Calculated properties

| Compound | Symmetry | experimental value | Theory | Result |
|---|---|---|---|---|
| Sr2CoReO6 | R-3 | - | r²SCAN+U | site moments (Co) 2.59 μB; site moments (Re) -0.41 μB |
| gupeiite (triiron silicide) | - | - | DFT-r2SCAN | site moments (Si) -0.09 μB |
| ZnVO3 | Cmcm | - | r²SCAN+U | site moments (V) 0.73 μB |
| A15 Nb3Sn | Pm-3n | - | DFT-r2SCAN | site moments (Nb) 0.10 μB |
| CrIr$_{3}$ | Pm-3m | - | DFT-r2SCAN | site moments (Cr) 2.33 μB; site moments (Ir) -0.34 μB |
| MgMnTi(PO4)3 | Cc | - | r²SCAN+U | site moments (Mn) 3.29 μB |
| Heusler Co$_{2}$MnGa | Fm-3m | ordered moment 0.5 μB (L2_1, for Co), ordered moment 3 μB (L21, for Mn) | DFT-r2SCAN | site moments (Co) 0.89 μB; site moments (Mn) 2.95 μB; site moments (Ga) -0.08 μB |
| L12 Mn$_{3}$Ir | Pm-3m | - | DFT-r2SCAN | site moments (Ir) 0.14 μB |
| Cu2OF2 | Ibam | - | DFT-r2SCAN | site moments (Cu) 0.66 μB; site moments (O) 0.48 μB; site moments (F) 0.06 μB |
| Ca(VO)$_{2}$(PO$_{4}$)$_{2}$ | Fdd2 | ordered moment 0.9 μB (powder, for V, 1.8 K, saturation magnetization per V) | r²SCAN+U | site moments (V) 0.75 μB |
| 3R-NbSe2 | R3m | - | r²SCAN+rVV10 | site moments (Nb) 0.54 μB |
| ZnNi$_{2}$O$_{4}$ | I4$_{1}$/a | - | r²SCAN+U | site moments (Ni) 1.00 μB |
| GdVO3 | Pnma | - | r²SCAN+U | site moments (Gd) 6.84 μB; site moments (V) -1.52 μB |
| CrV3Se6 | P-1 | - | DFT-r2SCAN | site moments (Cr) 3.09 μB |
| MnFe4SiB2 | I4/mcm | - | DFT-r2SCAN | site moments (Mn) 2.59 μB; site moments (Fe) 2.22 μB; site moments (Si) -0.12 μB; site moments (B) -0.13 μB |
| americium(III) oxybromide (AmOBr) | P4/nmm | - | r²SCAN+rVV10 | site moments (Am) 5.42 μB; site moments (O) -0.07 μB |